Simulation summary

With DFT (PBE), we obtain for TiRh2CuAl8 in Cmmm a volume of 17.8 Å³ per atom. Calculations on ZnNaCO₃F in No. 187 with r2SCAN meta-GGA yield a volume of 11.2 Å³ per atom. Calculations on Pb2SSe in R-3m with DFT (PBE) yield a volume of 28.5 Å³ per atom. With DFT (PBEsol), we obtain for MoNbCN in No. 5 (-3% (001) biaxial strain) a volume of 10.0 Å³ per atom. With EAM (force field), we obtain for AlPt₂Cu in No. 156 (at p = 10 GPa) a volume of 13.6 Å³ per atom. Calculations on monoclinic tungstia in No. 14 with CHGNet 0.3.0 (machine-learned potential) (remark: doubtful) yield a volume of 14.5 Å³ per atom. Experiment gives it a volume of 13.24 Å³/atom (diffraction). With rigid-ion Morse (force field), we obtain for BaCaTi2O6 in Amm2 (remark: doubtful) a volume of 12.1 Å³ per atom. Calculations on PbCdTe₂ in No. 156 with SevenNet-l3i5 (machine-learned potential) yield a volume of 42.0 Å³ per atom.